Computed values

As measured, unstrained ZnO (P63mc) has a band gap of 3.2 eV (bulk). At the GW (G0W0@PBE) level, wurtzite ZnO in #186 ((0001)-plane biaxial strain: -1%) shows a theoretical E_g^dir of 1.788 eV. According to GW (G0W0@PBE), half-Heusler SnNiHf in #216 (under 12 GPa) has a theoretical E_g^dir of 1.821 eV. In experiments on ZnTe (P63mc), the band gap is 2.3 eV (nanostructure, micro-photoluminescence of single nanowires at room temperature). According to HSE06@PBE, wurtzite ZnTe in #186 has a theoretical E_g^dir of 2.245 eV. Experiment gives MgSe (zinc blende, F-43m) a band gap of 4.05 eV (300 K). At the GW (G0W0@PBE) level, B1 MgSe shows a theoretical E_g^dir of 3.934 eV.